Calculated properties

Compound  Space group  Case  observed  Theory  Remark  Result
Pb2GeSn  P3m1  -  -  DFT-PBE  -  ΔEf 0.23 eV/atom
Sn3SiC4  P-43m  +1% biaxial strain in the (001) plane  -  PW91  -  hole effective mass (harmonic mean over directions) 0.508 m_0
ZrPdTe4  No. 10  -  -  revTPSS  -  calculated band gap Eg 0.00 eV
PbSi2N4  No. 9  -  -  GLLB-SC  doubtful  hole effective mass (harmonic mean over directions) 1.352 m_0
InN  F-43m  -4.5% biaxial strain in the (001) plane, other dimensions held  InN (F-43m): highest zone-centre phonon 457 cm⁻¹ (film, Raman scattering)  DFT (LDA)  without LO-TO splitting  highest-frequency Γ mode without LO–TO splitting 560 cm^-1
CrMoN2  No. 25  -  -  WC  -  D(E) averaged from about 0.2 eV below to about 0.2 eV above EF 0.646 states/eV per atom; average band velocity magnitude at EF 3.424 10⁵ m/s
CuMnO2  No. 2  at 4.5 GPa  CuMnO2 (triclinic low-temperature crednerite (C-1 setting), P-1) at ambient pressure: ordered moment 3.03 μB (for Mn, 4 K, neutron powder diffraction)  r2SCANh  -  maximum spin magnetic moment on a single atom 3.735 μB
HfSiO4 (hafnium silicate)  No. 65  -2.4% biaxial strain in the (100) plane  -  PET-MAD-S 1.6 (machine-learned potential)  -  E_strain 20.96 meV/atom; ⟨σ∥⟩ (tension positive) -14.37 GPa